DFT results

| formula | symmetry | case | functional | remark | formation energy [eV per atom] | measured |
|---|---|---|---|---|---|---|
| ordered GaSe₀.₅S₀.₅ | - | ultrathin sheet | WC | - | -0.55 | - |
| BaSrPd4P4 | C2/m | - | r2SCAN | doubtful: it includes the strain energy of another functional's geometry | -0.87 | - |
| TlLaAsCl | R3m | - | PBEsol | - | -1.26 | - |
| Mo2S2SeTe | P3m1 | - | MACE-MPA-0 (machine-learned potential) | doubtful: it includes the strain energy of another functional's geometry | -0.61 | - |
| MoMn₄Fe₁₈B₆ | F4̄3m | - | PBE | - | -0.18 | - |
| ordered In₀.₇₅Ga₀.₂₅P | Pmm2 | - | MACE-MPA-0 (machine-learned potential) | - | -0.27 | - |
| IrCo3Si4 | R3 | - | MACE-MPA-0 (machine-learned potential) | - | -0.61 | - |
| ZrSiC₂ | P4/mmm | - | r2SCAN | - | 0.19 | - |
| GST124 | I4̄m2 | - | SCAN | doubtful: it includes the strain energy of another functional's geometry | 0.00 | GeSb2Te4 (layered tetradymite-like, R-3m): formation enthalpy -79.14 kJ/mol (298 K, silver-saturated, extrapolated from 455-505 K, EMF of galvanic cells) |
| CaZn2CdO4 | Pm | - | PBE | - | -1.71 | - |
| ordered Ga₂Se₁.₅Te₁.₅ | Pm | - | PBE | doubtful: it includes the strain energy of another functional's geometry | -0.42 | - |
| LaTi₂NbO₇ | Cmcm | - | MACE-MPA-0 (machine-learned potential) | - | -3.03 | - |
| Sr2CuS3 | P-6 | - | PET-OMat-S (machine-learned potential) | - | -1.11 | - |
| ordered Hf₀.₅Zr₀.₅GeO₄ | Amm2 | - | PBEsol | - | -2.45 | - |
| Ti3TaSi2Ge2 | Pmmm | - | LDA | - | -0.47 | - |
| ordered Hf₀.₂₅Zr₀.₅Ti₀.₂₅O₂ | Amm2 | - | PBE | - | -3.24 | - |
| yttrium tantalate | Cmmm | - | SevenNet-l3i5 (machine-learned potential) | - | -3.13 | YTaO4 (M' monoclinic, P2/c): formation enthalpy -2067 kJ/mol (powder, 298 K, oxide melt solution calorimetry with literature oxide enthalpies) |
| SnHgSeTe | R3m | - | PET-OMAD-S (machine-learned potential) | - | -0.24 | - |
| Cd₂PbSnS₄ | Cmmm | - | PET-OMAD-S (machine-learned potential) | - | -0.49 | - |
| SnC₇ | P4̄3m | - | PBE | - | 1.31 | - |
| ordered Sb₀.₅P₀.₅AsGa | Imm2 | - | MS2 | doubtful: it includes the strain energy of another functional's geometry | 0.04 | - |
| Ca2TiSnO6 | Pmm2 | - | PBEsol | - | -2.72 | - |
| zirconium orthosilicate | P4/mmm | - | PBE+D3(BJ)-ATM | - | -2.34 | ZrSiO4 (zircon, I41/amd): formation enthalpy -2033.4 kJ/mol, or -3.5125 eV/atom (298 K) |
| ordered PbS₀.₅Se₀.₅ | R3̄m | - | r2SCAN | doubtful: it includes the strain energy of another functional's geometry | -0.67 | - |